[r2SCAN] Sr2MgAg3Sn4 (P-4m2): quadrupole coupling size (Mg) = 2.75 MHz, highest NQR line (Mg) = 0.825 MHz
[r2SCAN] Y2ScZr (Amm2): largest spin moment within a sphere = 0.37 μB
[r2SCAN] LaRuIn4 (Pmma): reflectance (450 nm) = 50 %, reflectance (550 nm) = 52 %, reflectance (633 nm) = 56 %, reflectance (650 nm) = 56 %
[HSE06] tellurium trioxide (TeO3) (P6_322): computed band gap = 1.9 eV; vs expt.: TeO3 (VF3-type rhombohedral (phase I, beta-TeO3), R-3c): band gap = 3.25 eV (powder)
[r2SCAN] La2Ni4IrGe3 (P-4m2): resistivity times mean free path along worst axis = 39.5 ×10⁻¹⁶ Ω m², spin polarisation of current = 24 %
[HSE06] cubic cesium silver iron chloride: computed band gap = 2.2 eV; vs expt.: band gap = 1.6 eV (cubic double perovskite, UV-Vis diffuse reflectance)
[r2SCAN] HfCuZn11 (C2/m): states at the Fermi level = 0.19 per eV per atom
[r²SCAN+rVV10] K2LiInBr6 (P2_1/c): energy above hull = 0.0 meV/atom, cohesive energy = 3.06 eV/atom, density = 3.88 g/cm³